GGA-PBE predicts that the gold manganese iron oxide AuMn2FeO4 [Pmmm] (remark: doubtful: it includes the strain energy of another functional's geometry) has an E_f of -0.6 eV atom⁻¹.
r2SCAN meta-GGA predicts that PbZnGeSe4 [I-4] has an E_f of -0.4 eV atom⁻¹.
rev-vdW-DF2 predicts that GeBi2S4 [R-3m] (remark: doubtful: the reference from which the result counts may be unsound) has an E_f of -0.1 eV atom⁻¹.
LAK gives NaScNb2O6 [P4/mmm] (remark: doubtful: it includes the strain energy of another functional's geometry) an E_f of -2.6 eV atom⁻¹.
GGA-PBE gives Ni4GeSi3 [Pm] an E_f of -0.4 eV atom⁻¹.
PBE+D3(BJ) gives NbReSe4 [P-6m2] an E_f of -0.5 eV atom⁻¹.
GGA-PBE predicts that intermetallic NbTaGa6 [C2/m] has an E_f of -0.2 eV atom⁻¹.
GGA-PBEsol predicts that intermetallic Lu2ScCd9 [P-3m1] (remark: doubtful: it includes the strain energy of another functional's geometry) has an E_f of -0.2 eV atom⁻¹.
vdW-DF-C09 predicts that the potassium lanthanum zirconium oxide KLaZr2O6 [Pmma] (remark: doubtful: it includes the strain energy of another functional's geometry) has an E_f of -3.5 eV atom⁻¹.
GGA-PBEsol predicts that HfZrGeSiO8 [I-4] has an E_f of -2.9 eV atom⁻¹.
GGA-PBE predicts that Ti2Mo2CN [Cmmm] (remark: doubtful: it includes the strain energy of another functional's geometry) has an E_f of -0.7 eV atom⁻¹.
r2SCAN meta-GGA predicts that nickel monoantimonide [Fm-3m] (remark: doubtful: it includes the strain energy of another functional's geometry) has an E_f of 0.0 eV atom⁻¹. As measured, NiSb (P63/mmc) has a formation enthalpy of -66 kJ/mol (298 K, thermochemical tables).
PET-OMat-S (machine-learned potential) gives the thallium chromium manganese chloride Tl2CrMnCl6 [P4/mmm] an E_f of -1.2 eV atom⁻¹.
GGA-PBE gives the rubidium lithium telluride RbLiTe2 [P6_3/mmc] an E_f of -0.7 eV atom⁻¹.
GGA-PBEsol predicts that In2GaP2Sb [P3m1] has an E_f of -0.1 eV atom⁻¹.
PET-OMAD-S (machine-learned potential) gives intermetallic SrAgBi [P6_3/mmc] an E_f of -0.6 eV atom⁻¹.
GGA-PBEsol predicts that Au3NbS2Te2 [Cmm2] has an E_f of -0.1 eV atom⁻¹.
GGA-PBEsol predicts that In4Al2As5Sb [Cm] has an E_f of -0.2 eV atom⁻¹.
GGA-PBE gives lanthanum orthotantalate [P-4m2] (remark: doubtful: it includes the strain energy of another functional's geometry) an E_f of -2.8 eV atom⁻¹.
GGA-PBE gives CdMnTe2 [C2/m] an E_f of -0.2 eV atom⁻¹.
GGA-PBE predicts that intermetallic AuAgCu2In2 [P-6m2] has an E_f of 0.1 eV atom⁻¹.
PET-OMat-S (machine-learned potential) gives the tungsten hafnium selenide WHfSe4 [P3m1] (remark: doubtful: it includes the strain energy of another functional's geometry) an E_f of -0.7 eV atom⁻¹.
GGA-PBEsol gives the strontium niobium titanium oxide Sr3NbTi2O9 [P4/mmm] (remark: doubtful: it includes the strain energy of another functional's geometry) an E_f of -3.1 eV atom⁻¹.
WC predicts that the hafnium titanium tin oxide HfTi2SnO8 [Imm2] has an E_f of -2.9 eV atom⁻¹.